ordered CdSe0.875S0.125 (F-43m, no. 216) / r2SCAN+rVV10 / volume 27.9 Å³/atom
Ruddlesden-Popper Ba2SnO4 / r2SCAN / density 6.60 g/cm³ / energy above competing phases -30 meV/atom / cohesive energy 5.28 eV/atom [expt.: Ba2SnO4 (I4/mmm): density 6.4 g/cm³ (nanostructure, experimental, nanocrystalline powder, hydrostatic in toluene)]
Mn5Co3 (Cmmm) / r2SCAN / magnetic moment 1.75 μB/atom
(SOF3)(AsF6) (Pnma, no. 62) / r2SCAN+rVV10 / density 3.09 g/cm³ / energy above competing phases 24 meV/atom / cohesive energy 3.43 eV/atom
Ag2ZrTeO6 (R3, no. 146) / AFQMC on cohesion (with the RPA's size correction) / cohesive energy by AFQMC 4.64 eV per atom / share of the cohesive energy that comes from correlation 47 %
RbZnScTe3 (Cmcm, no. 63) / G0W0 with spin-orbit coupling / theoretical band gap 2.05 eV
Ba13Nb14O42(0 1 -1) surface (P-1, no. 2) / r2SCAN / surface energy 1.27 J/m2
CuNb2O6 (P42/mnm, no. 136) / r2SCAN / density 5.60 g/cm³ / energy above competing phases 50 meV/atom / cohesive energy 6.12 eV/atom [expt.: CuNb2O6 (phase not stated): density 5.6 g/cm³]
SnV2O6 (P-31m, no. 162) / r2SCAN / density 5.62 g/cm³ / energy above competing phases 52 meV/atom / cohesive energy 5.62 eV/atom / states at Fermi level 0.05 per eV per atom
ScTaN2 (P63/mmc, no. 194) / r2SCAN / shear modulus 211 GPa / Young's modulus 511 GPa
YSb3Te6 (R3m) / r2SCAN / volume 34.3 Å³/atom
mäkinenite (NiSe) / r2SCAN+rVV10 / density 7.26 g/cm³ / energy above competing phases 11 meV/atom / cohesive energy 4.15 eV/atom / states at Fermi level 0.42 per eV per atom [expt.: density 7.114 g/cm³ (γ, millerite type, powder, X-ray); NiSe (phase not stated): cohesive energy 728 kJ/mol, or 3.77 eV per atom (heats of formation)]
Li2RuO3 (P21/m, no. 11), double counting: following, bands: r2scan, kelvin: 600 / r2SCAN+DMFT at 600 K, paramagnetic / gap of the paramagnet by DMFT 0.0 eV / paramagnet's largest lasting local moment along one axis by DMFT 0.58 μB / largest instantaneous local moment along one axis by DMFT 1.59 μB [expt.: Li2RuO3 (monoclinic dimerized honeycomb (valence bond crystal), P21/m): band gap 0.11 eV (single crystal, 300 K, infrared reflectance with Tauc-Lorentz fit)]
YTa3N6 (P21/m, no. 11) / r2SCAN / formation energy -1.38 eV/atom
RbZn4P3 (P4/mmm, no. 123) / DD-RSH-CAM with spin-orbit coupling / theoretical excess of the least direct gap over the band gap by DD-RSH-CAM 0.00 eV
TlYTe4 (P4/nbm, no. 125), light: 638, lifetime: 1, gap: G0W0, bands: semilocal / AMSET (on r2SCAN's bands) / mobility of electrons in the cell 127.8 cm²/(V s) / mobility of holes in the cell 84.9 cm²/(V s)
Hf4Co2In4Sn (P2/m, no. 10) / r2SCAN / bulk modulus 106 GPa
Th3B2C3 (P2/m) / PBEsol / theoretical band gap 0.00 eV
Sr3Ta2O7 (I4/mmm, no. 139) / r2SCAN / density 7.31 g/cm³ / energy above competing phases 77 meV/atom / cohesive energy 6.51 eV/atom / states at Fermi level 0.20 per eV per atom
RbScSe2 (R-3m, no. 166) / HSE06 / theoretical band gap 2.33 eV
ZnBeTe2(2 1 0) surface (P-4m2, no. 115) / r2SCAN+rVV10 / surface energy 0.66 J/m2
Ba3Si6O9N4 (P3, no. 143) / HSE06 / theoretical band gap 6.05 eV
Li2InBi (Fm-3m, no. 225) / r2SCAN+rVV10 / formation energy -0.39 eV/atom
CuMg9O10 (C2/m) / r2SCAN+U / density 3.94 g/cm³ / energy above competing phases 21 meV/atom
Ba2NiZn (R3m) / r2SCAN / shear modulus 6 GPa / Young's modulus 17 GPa
Mn3Al2B2 (Cmmm, no. 65), double counting: fixed, kelvin: 600 / r2SCAN+DMFT at 600 K with a fixed double counting / magnetic ions' share of the states at the poorer edge of the gap by DMFT, taken as 0 if there is no gap or a wide band sets it 0.00 %
Ca3Ni7B2 (P63/mmc) / r2SCAN / magnetic moment 0.00 μB/atom
Nb2Ni3Ge (P63/mmc, no. 194) / r2SCAN / theoretical band gap 0.00 eV
K2Ta3Cl9 (C2/m, no. 12) / derived from G0W0 from HSE06 / widening of HSE06's gap by G0W0 1.13 eV
TiVCu (P4/nmm) / r2SCAN / bulk modulus 128 GPa
Li4WO5 (I4) / AFQMC on cohesion (with the RPA's size correction) / cohesive energy by AFQMC 5.237 eV per atom / share of the cohesive energy that comes from correlation 41 %
cubic Na2S / HSE06 / theoretical band gap 3.61 eV